First-principles data

TPSS run on GaScO3 [R-3] finished: calculated smallest direct gap = 4.497 eV
optB88-vdW run on double perovskite BiCuCs2Cl6 [Fm-3m] finished: calculated smallest direct gap = 1.829 eV
AM05 run on InSc2N3 [Immm], -3.6% uniaxial strain parallel to [100] finished: hole mass (harmonic mean over directions) = 0.540 m_e
PBE run on Mo2Ti2CN3 [Pmm2] finished: calculated band gap = 0.00 eV
PBE+D3(BJ) run on NbSSe [R3m], on the lattice of MoSSe finished: calculated band gap = 0.00 eV
PBEsol+D3(BJ) run on Al2B4N5As [P3m1], under an applied pressure of 6 GPa finished: density of states within about 0.4 eV of the Fermi level = 0.167 states/eV per atom
MACE-MPA-0 (machine-learned potential) run on Pd2GeSi [P21/m] (remark: without LO-TO splitting) finished: top optical phonon = 300 cm⁻¹
PBEsol run on TaBiPb2O6 [Amm2] finished: lowest optical phonon at the zone centre (negative if imaginary) = 41.13 cm⁻¹
LDA run on Pt2InP [Pmn21], +2% uniaxial strain along [001] finished: density of states within about 0.2 eV of the Fermi level = 0.300 states/eV per atom
PET-OMat-S (machine-learned potential) run on ZrSeTe, two-dimensional crystal finished: mean in-plane Young's modulus of the sheet = 29.69 N/m
PET-OMAD-S (machine-learned potential) run on niobium diselenide, two-dimensional crystal, uniaxial ε = +3% along the shortest lattice translation finished: energy relative to the unstrained cell = 5.187 meV/atom, uniaxial stress, positive in tension = 1.699 N/m
PBEsol run on triiron silicide [Pm-3n], in the unit cell of V3Si finished: density of states within about 0.2 eV of the Fermi level = 0.672 states/eV per atom, spin polarisation near the Fermi level = -18.38 %, shear modulus (Hill average) = 72.08 GPa, Young's modulus (Hill average) = 175.2 GPa, elastic constant C11 = 243.9 GPa, elastic constant C12 = 32.00 GPa [measured: unstrained Fe3Si (Fm-3m): shear modulus 88 GPa (experimental value quoted from Rausch and Kayser), Young's modulus 203.07 GPa]